Q: What does r²SCAN give for RuRh3Au4 in C222?
A: The B0 is 214 GPa.

Task: estimate the WC result for wurtzite beryllium oxide (-2.25% strain applied along the [0001] axis).
Answer: volume 6.8 Å³/atom
As measured, unstrained BeO (P63mc) has a volume of 6.90 Å³/atom (diffraction).

Task: estimate the mBJ result for Al2S2Te in I4_1md.
Answer: calculated lowest direct bandgap 3.486 eV

Task: estimate the vdW-DF2 result for SnTiNb2S8 in P-1 (remark: doubtful: the cell and its end members may not have kept one structure).
Answer: formation energy referenced to the C2/m phases of NbSnS4 and NbTiS4 18.89 meV per atom

Q: What does PBEsol give for Al3CuNiIr in P4mm?
A: The volume is 12.7 Å³/atom.

Task: estimate the LDA result for Ag2Pb2SeTeF2 in P4mm.
Answer: average electron effective mass 0.54 m0

Task: estimate the GAM result for IrSiSe in P2_1/c.
Answer: heat of formation -0.27 eV/atom

Q: What does PBEsol give for Al3CuIr2Y3 in P-62m?
A: The density of states within about 0.2 eV of the Fermi energy is 0.524 states/eV per atom.

Task: estimate the PET-OMat-S+D3(BJ) (machine-learned potential) result for MgZnSnO4 in Imma.
Answer: polycrystalline shear modulus in the Voigt-Reuss-Hill approximation 69.40 GPa, E_Hill 179.0 GPa, Poisson's ratio (Voigt–Reuss–Hill average) 0.289, longitudinal wave speed cL in a polycrystal 6.509 km/s, polycrystalline transverse sound velocity 3.543 km/s and Debye temperature (elastic) 518.5 K

Q: What does HSE06+D3 give for CIN in R3m (pressure: 2 GPa) (remark: without LO-TO splitting)?
A: The highest-frequency Γ mode without LO–TO splitting is 2311 1/cm.
Measurements on CIN (R3m) at ambient pressure find a highest zone-centre phonon of 2172 cm⁻¹ (78 K, Raman).

Task: estimate the PBEsol result for Cr3WSb8 in P422.
Answer: net spin moment 0.57 μB/atom

Q: What does r2SCAN+rVV10 give for PtGe2 in Fm-3m?
A: The heat of formation is -0.27 eV/atom.

Q: What does HSE06 give for InAl3N3As in P3m1?
A: The volume is 14.2 Å³/atom.

Task: estimate the HSE06 result for ordered NaBa0.5Sr0.5Sb in P-4m2 (at the lattice parameters of Na2BaSrAs2).
Answer: mean nearest-neighbour (NN) spacing 3.166 Å and mean distance between the antimony site and the 8 closest atoms 3.181 Å

Task: estimate the HSE06 result for vanadium diboride (VB2) in P6_3/mmc (remark: without LO-TO splitting).
Answer: highest-frequency Γ mode without LO–TO splitting 1023 1/cm

Q: What does r²SCAN give for Ag3PdHf2 in P4mm?
A: The crystallographic density Dx is 12.13 g cm⁻³, the mean nearest-neighbour (NN) spacing is 2.832 Å, the lattice constant a is 3.497 Å, the cell parameter along the c axis is 8.814 Å and the mean distance between the silver site and the 10 closest atoms is 2.897 Å.

Q: What does PBEsol give for AuPdYMg in F-43m?
A: The C44 is 20.11 GPa, the polarization-averaged intraband plasma energy is 6.375 eV, the direction-averaged ρλ is 9.253 10⁻¹⁶ Ω m², the Poisson's ratio (Voigt–Reuss–Hill average) is 0.400, the longitudinal wave speed cL in a polycrystal is 3.724 km/s and the polycrystalline transverse sound velocity is 1.522 km/s.

Task: estimate the WC result for Hg3Mn5S8 in P3m1 (remark: not the ground state).
Answer: net spin moment 1.56 μB/atom

Q: What does HSE06 give for GeSi5C2 in Amm2 (at 4.5 GPa)?
A: The volume is 14.6 Å³/atom.

Q: What does PBEsol give for Al2SrTe4 in I422?
A: The volume is 31.9 Å³/atom.

Q: What does PET-MAD-S 1.6 (machine-learned potential) give for BaZn2SnGe in Imm2?
A: The minimum optical phonon frequency ω_min at the Γ point (imaginary modes negative) is 44.03 1/cm.

Q: What does HSE06 give for Zn4Hg2S5Se in R3m ((0001) biaxial strain, ε = -1%)?
A: The lattice constant a is 3.936 Å, the cell parameter along the c axis is 59.30 Å, the crystallographic density Dx is 5.647 g cm⁻³, the mean nearest-neighbour (NN) spacing is 2.380 Å, the d_min(Se–first shell) is 2.438 Å and the distance from Se to its farthest first-shell neighbor is 2.619 Å.

Task: estimate the PBEsol result for TlLaO3 in P6_3/mmc (at the lattice parameters of LaInO3).
Answer: minimum optical phonon frequency ω_min at the Γ point (imaginary modes negative) -75.11 1/cm, orientationally averaged electronic relative permittivity εr,∞ 5.372, directionally averaged long-wavelength refractive index 2.318 and double refraction (ne − no) -0.020

Q: What does HISS+SOC give for W2Si in P-3m1?
A: The volume is 14.6 Å³/atom.

Q: What does r²SCAN give for H4PbNCl3 in R3?
A: The mh* (harmonic average over directions) is 0.455 m0.

Q: What does r²SCAN give for B19 AuTi (+1.5% biaxial (001) strain at constant perpendicular cell length)?
A: The minimum optical phonon frequency ω_min at the Γ point (imaginary modes negative) is 68.31 1/cm.

Task: estimate the r²SCAN result for AgAsF4 in P4/mmm.
Answer: calculated electronic band gap 1.81 eV

Q: What does LDA (VWN) give for ZnHf2N in R-3m?
A: The density of states within about 0.2 eV of the Fermi energy is 0.448 states/eV per atom and the mean carrier speed at the Fermi energy is 4.088 10⁵ m/s.

Q: What does PBEsol give for ZnCsAs in P4/nmm?
A: The C44 is 12.59 GPa, the Poisson's ratio (Voigt–Reuss–Hill average) is 0.190, the polycrystalline transverse sound velocity is 1.690 km/s and the Debye temperature (elastic) is 184.4 K.

Task: estimate the r²SCAN result for Al3BN4 in P-43m (pressure: 3 GPa).
Answer: low-frequency dielectric constant 9.4

Q: What does vdW-DF2 give for VAsO5 in P4/nmm?
A: The calculated electronic band gap is 1.41 eV.

Q: What does MS2 give for Sn2Al3CuY3 in P-62m?
A: The calculated electronic band gap is 0.00 eV.